{"formula": "YAlN2", "sg": "R-3m, rhombohedral", "xc": "PBEsol", "remark": "without LO-TO splitting", "highest Γ-point phonon frequency [cm-1]": 622}
{"formula": "NbWTi2O8", "sg": "Immm, orthorhombic", "xc": "r2SCAN", "unit-cell parameter a [Å]": 5.840, "b lattice parameter [Å]": 6.627, "lattice parameter c [Å]": 6.819, "ρ [g cm⁻³]": 6.297, "average nearest-neighbor distance [Å]": 1.975, "smallest first-neighbour distance of titanium [Å]": 1.961}
{"formula": "MoReS2Se2", "sg": "P-6m2, hexagonal", "case": "+3.6% (0001) biaxial strain, out-of-plane dimension fixed", "xc": "r2SCAN", "density of electronic states g(E) within roughly 0.2 eV on either side of the Fermi level [states/eV per atom]": 0.617}
{"formula": "Ag3Cu3Sn2", "sg": "Pm, monoclinic", "xc": "PET-OMat-S (machine-learned potential)", "remark": "without LO-TO splitting", "highest Γ-point phonon frequency [cm-1]": 182}
{"formula": "MnP-type FeAs", "experiment": "ordered moment = 0.5 μB (orthorhombic MnP-type, powder, for Fe, 12 K, neutron diffraction)", "xc": "PBEsol", "largest single-site spin moment (m_max) [μ_B]": 0.908}
{"formula": "SiGe2N4", "sg": "P2_1/m, monoclinic", "case": "+1% isotropic strain within the (010) plane", "xc": "PBEsol", "longest Ge bond length in the first coordination shell [Å]": 1.868, "εzz (z normal to the (010) plane) [%]": -0.423}
{"formula": "Cd5HgTe6", "sg": "C2/m, monoclinic", "xc": "PBE", "smallest first-neighbour distance of tellurium [Å]": 2.736, "longest Te bond length in the first coordination shell [Å]": 3.256}
{"formula": "ordered Hf0.5Zr0.5MoO4", "sg": "P2/m, monoclinic", "xc": "HSE06", "net magnetic moment μ [Bohr magnetons per atom]": 0.3}
{"formula": "La2Pd3IrGa4", "sg": "P4mm, tetragonal", "xc": "PBE", "density of electronic states g(E) within roughly 0.2 eV on either side of the Fermi level [states/eV per atom]": 0.837}
{"formula": "MgPbBi2", "sg": "P4/mmm, tetragonal", "case": "+2.4% isotropic strain within the (001) plane", "xc": "optB86b-vdW", "density of electronic states g(E) within roughly 0.2 eV on either side of the Fermi level [states/eV per atom]": 0.486}
{"formula": "zinc-blende CdTe", "sg": "F-43m", "experiment": "shear modulus = 14 GPa (polycrystal, 298 K), Young's modulus = 35.9 GPa (ceramic, 298 K, hot pressed), C44 = 19.5 GPa, transverse speed of sound = 1.7 km/s (zincblende, 300 K), Debye temperature = 162 K (cubic, 300 K)", "xc": "PBE+D3(BJ)", "Voigt–Reuss–Hill shear modulus [GPa]": 10.48, "polycrystalline Young's modulus (Hill) [GPa]": 28.64, "C44 [GPa]": 15.35, "aggregate shear-wave velocity VS [km/s]": 1.359, "θD from the mean sound velocity [K]": 139.2}
{"formula": "ordered Mg0.5Zn0.5O", "sg": "P3m1, trigonal", "case": "-1% isotropic strain within the (10-10) plane", "xc": "PBEsol", "remark": "without LO-TO splitting", "highest Γ-point phonon frequency [cm-1]": 651}